Within r2SCAN+SOC, Au₅Zn₄Al (P4/mmm) (lattice parameters set to Pd₅Zn₄Al values) is found to have a calculated Eg of 0.00 eV. Co3Pt2Ni (P3m1) (on the lattice of Ru3Pt2Ni) was studied in HSE06, where its calculated Eg equals 0.00 eV. PbZn₄S₅ (I4̄m2) was studied in HSE06, where its calculated Eg equals 1.89 eV. When unstrained Pd2Si (P-62m) is measured, the band gap is 0 eV (a metal, no gap). Within PBEsol, palladosilicide (dipalladium silicide) ((112̄0)-plane biaxial strain: -3%, cell clamped out of plane) is found to have a calculated Eg of 0.00 eV. ZnTaNi₂ (P4/mmm) (lattice parameters set to MgTaNi₂ values) was studied in PBEsol, where its calculated Eg equals 0.00 eV. Within HSE06, beta-UCdO₄ (ε_[001] = +0.8%, uniaxial) is found to have a calculated Eg of 3.87 eV. Within r2SCAN, Cd₆LaSc (P4/mmm) ((001)-plane biaxial strain: +0.8%) is found to have a calculated Eg of 0.00 eV. Experimentally, unstrained SiSe2 (phase not stated) has a band gap of 2.4 eV. Within SCAN0, silicon(IV) selenide (SiSe₂) (P3̄m1) (ε_[112̄0] = -1%, uniaxial) is found to have a calculated Eg of 1.94 eV. Within WC, YInCu2O2Se2 (P4mm) is found to have a calculated Eg of 0.00 eV. Ba₃Zn₂Sn₄ (C2/m) ((001)-plane biaxial strain: +2%, cell clamped out of plane) was studied in HSE06, where its calculated Eg equals 0.00 eV. Experimentally, Ba2BiTaO6 (R-3) has a band gap of 3.2 eV (film, 40 nm, optical absorption). Within HSE06, cubic Ba2BiTaO6 (Fm-3m) (at 10 GPa) is found to have a calculated Eg of 3.47 eV. Experimentally, Hf5Ge3 (P63/mcm) at ambient pressure has a band gap of 0 eV (metallic, no gap). Within MVS, Hf5Ge3 (P63/mcm) (at 4 GPa) is found to have a calculated Eg of 0.00 eV. pyrochlore Y₂Mo₂O₇ (ε_[001] = +0.8%, uniaxial) was studied in PBEsol, where its calculated Eg equals 0.00 eV. PuSi (Pnma) was studied in HSE06, where its calculated Eg equals 0.00 eV. LiCu₄In (F4̄3m) was studied in vdW-DF-cx, where its calculated Eg equals 0.00 eV. TiCo₂ (I4₁/amd) was studied in r2SCAN, where its calculated Eg equals 0.00 eV.